With HSE06 hybrid DFT, we obtain for MgAl2O4 spinel [Fd-3m] (remark: without LO-TO splitting) a highest phonon wavenumber at q = 0 (without LO–TO splitting) of 774 cm^-1. When it is measured, the highest zone-centre phonon is 768 cm⁻¹ (cubic spinel, single crystal, confocal Raman).
Calculations on YAgTeS [P2₁] with HSE06 hybrid DFT yield a calculated VBM–CBM gap of 1.49 eV.
With r2SCAN+rVV10, we obtain for La₄BiS₃ [I4/mmm] a degree of elongation of the equilibrium particle shape of 1.16, a flatness of the crystal's equilibrium form of 1, a relative area of the most exposed facet family in the Wulff construction of 70 %, an average surface energy of the equilibrium crystal shape of 0.62 J m-2, an energy of formation of a 5 nm nanocrystal of -1.895 eV per atom and a contribution of {001} to the surface area of the equilibrium crystal shape (ECS) of 30 %.
With r2SCAN meta-GGA, we obtain for the Be₂SnSiP₄(121) surface [I4̄] an E_surf of 1.13 J m-2.
With r2SCAN meta-GGA, we obtain for SrYNi₂P₂ [P6₃/mmc] a degree of elongation of the equilibrium particle shape of 1.01, a flatness of the crystal's equilibrium form of 1, a relative area of the most exposed facet family in the Wulff construction of 43 %, an average surface energy of the equilibrium crystal shape of 1.28 J m-2, an energy of formation of a 5 nm nanocrystal of -0.971 eV per atom and a Wadell sphericity of the Wulff polyhedron of 0.94.
With r2SCAN+rVV10, we obtain for FeAu₃In₂₀Se₃₂ [C2] a mass per unit volume of 5.78 g/cm3, an energy relative to competing phases of 27 meV atom⁻¹, a cohesive energy of 3.37 eV per atom and a N(E_F) of 0.08 per eV per atom.
With the study of adsorption in HSE06+D4 (starting from r2SCAN's structures), we obtain for the Cu₃SiS₄(101) surface [I4̄2m] an OH adsorption energy (HSE06+D4) of 0.39 eV, a ΔE_O* (HSE06+D4) of 0.90 eV and an E_ads(O) − E_ads(OH) (HSE06+D4) of 0.50 eV.
Calculations on Ag₄Zn₇BeIn₄Te₁₆ [I4̄] with HSEsol yield a formation enthalpy of -0.46 eV per atom.
Calculations on CeNiZn [P6̄2m] with r2SCAN meta-GGA yield a magnetic moment per atom of 0.15 μB/atom.
Calculations on Sc₃TiN₄ [Cmmm] with r2SCAN meta-GGA yield a cell volume per atom of 10.8 Å³ per atom.
With r2SCAN+rVV10, we obtain for AgCdInS3 [C2221] a K_0 of 63 GPa.
Calculations on a neutral antimony monovacancy (V_{Sb}) in CeRhIn₄Sb [P4/mmm] with r2SCAN+rVV10 yield a change in net spin moment caused by a single vacancy of 0.00 Bohr magnetons.
Calculations on the strontium titanium trioxide(0001) surface [R3̄] with r2SCAN meta-GGA yield an E_surf of 0.78 J m-2.
With r2SCAN+rVV10, we obtain for La₂Bi [I4/mmm] a calculated VBM–CBM gap of 0.00 eV.
With r2SCAN meta-GGA, we obtain for the PaZrCo(001) surface [P4/mbm] (no spin) an E_surf of 1.84 J m-2.
With r2SCAN meta-GGA, we obtain for Fe₂CoSn [F4̄3m] a site magnetic moment (max.) of 2.95 Bohr magnetons, a μ_0M_s of 1.39 T, a magnitude of the spin polarization at the Fermi level of 63 % and an energy of the lowest non-ferromagnetic order relative to the ferromagnetic state of 80 meV per magnetic atom.
With r2SCAN, against HSE06's band edges, we obtain for a platinum interstitial (Ptᵢ) in antifluorite magnesium methanide a donor ionization energy ΔE_D from the conduction band edge of 0.24 eV and an ionisation energy of the defect's deepest level with respect to the closer band edge of 0.59 eV.
Calculations on TaMoO4 [Cmmm] with r2SCAN+U yield a K_0 of 228 GPa.
Calculations on La₇Bi₃N₂ [I4/mmm] with r2SCAN+rVV10 yield a cell volume per atom of 28.6 Å³ per atom.
With r2SCAN meta-GGA, we obtain for interstitial H in Zr8C3N2 [C2/m] an E_b of one added H atom of 0.77 eV, a relaxation volume of one H interstitial of -1.4 Å³ and a ΔM_tot of the cell on adding one H atom of 0.00 Bohr magnetons.
Calculations on Y₂CuSi₃ [Fmmm] with r2SCAN meta-GGA yield a K_0 of 106 GPa.
Calculations on Mg7In8MoF40 [P-1] with r2SCAN meta-GGA yield a mass per unit volume of 4.30 g/cm3, an energy relative to competing phases of 56 meV atom⁻¹, a cohesive energy of 4.39 eV per atom and a N(E_F) of 0.06 per eV per atom.
With the study of doping limits (r2SCAN, against HSE06's band edges), we obtain for Cd₅ZnO₆ [C2/m] an n-type dopability limit below the conduction-band minimum (CBM) of -1.78 eV, a p-type doping limit relative to the valence band maximum of 0.67 eV and a min(n-type doping limit below CBM, p-type doping limit above VBM) of -1.78 eV.
Calculations on the Cu₂MgSiTe₄(102) surface [I4̄2m] with DFT (PBEsol) yield an E_surf of 0.40 J m-2.
Calculations on SrMg₂As₂ [P3̄m1] with HSE06 with spin-orbit coupling where it matters, averaged at 300 K, over all directions yield a HSE06 mean hole effective mass m_h* of 0.59 m₀.
With r2SCAN meta-GGA, we obtain for Mg₂OS [Pmmn] an elastic shear modulus of 64 GPa and an elastic modulus of 158 GPa.
With r2SCAN+rVV10, we obtain for CsSc₂Br₆ [C2/m] an elastic shear modulus of 7 GPa and an elastic modulus of 18 GPa.
Calculations on Mg₇TeBr₁₂ [R3̄] with HSE06 hybrid DFT yield a calculated VBM–CBM gap of 4.51 eV.
Calculations on SrMg₂Sb₂ [P3̄m1] with r2SCAN+rVV10 yield a mass per unit volume of 4.20 g/cm3, an energy relative to competing phases of -121 meV atom⁻¹ and a cohesive energy of 3.17 eV per atom. Experimentally, it has a density of 4.2 g/cm³ (Al2CaSi2 type, X-ray density).
Calculations on In₃AsS₃ [Cm] with r2SCAN meta-GGA yield a magnetic moment per atom of 0.00 μB/atom.
With r2SCAN meta-GGA, we obtain for Y₅Ir₂In₄ [Pbam] a formation enthalpy of -0.79 eV per atom.
Calculations on interstitial Mg in Ag3InGa2Se6 [I-4] with r2SCAN+rVV10, against HSE06's band edges yield a donor ionization energy ΔE_D from the conduction band edge of 0.16 eV and an ionisation energy of the defect's deepest level with respect to the closer band edge of 0.16 eV.